{"compound": "Ir2RuZn9", "space_group": "I4/mmm", "method": "r²SCAN", "calculated band gap [eV]": 0.00}
{"compound": "AsCaIMg", "space_group": "R-3m", "method": "r2SCAN+rVV10", "calculated band gap [eV]": 2.21}
{"compound": "BaMg2N6SrTa2", "space_group": "P21/m", "method": "HSE", "calculated band gap [eV]": 2.70}
{"compound": "Cd10Mg4SiTe16", "space_group": "I-42m", "method": "HSE", "calculated band gap [eV]": 1.54}
{"compound": "BiLuMg2O6", "space_group": "R3", "method": "HSE", "calculated band gap [eV]": 3.33}
{"compound": "Bi2Ge3O9", "space_group": "P63/m", "method": "DD-RSH-CAM with spin-orbit coupling", "calculated band gap [eV]": 5.76}
{"compound": "Cs2HfS4Zn", "space_group": "Fddd", "method": "HSE", "calculated band gap [eV]": 4.12}
{"compound": "Al3Ge3NNa4O14", "space_group": "Cc", "method": "HSE", "calculated band gap [eV]": 4.92}
{"compound": "C20Ta19", "space_group": "P4/m", "method": "r²SCAN", "calculated band gap [eV]": 0.00}
{"compound": "tellurium trioxide (TeO3)", "space_group": "Im-3", "method": "HSE", "calculated band gap [eV]": 2.77, "lab value": "TeO3 (VF3-type rhombohedral (phase I, beta-TeO3), R-3c): band gap = 3.25 eV (powder)"}
{"compound": "Bi3NbO8", "space_group": "P-1", "method": "HSE", "calculated band gap [eV]": 2.12}
{"compound": "CuK2Se4V", "space_group": "Fddd", "method": "an optimally tuned hybrid with spin-orbit coupling", "calculated band gap [eV]": 2.34}
{"compound": "IrLiNi16O18", "space_group": "P-31m", "method": "r2SCAN+U", "calculated band gap [eV]": 2.35}
{"compound": "Na2Cu2MgZnTe4", "space_group": "Pm", "method": "HSE06 with spin-orbit coupling", "calculated band gap [eV]": 1.31}
{"compound": "Ag3O4ReTe", "space_group": "P213", "method": "r²SCAN", "calculated band gap [eV]": 1.49}
{"compound": "Ga4O7Sn", "space_group": "Pmn21", "method": "evGW0", "calculated band gap [eV]": 5.15}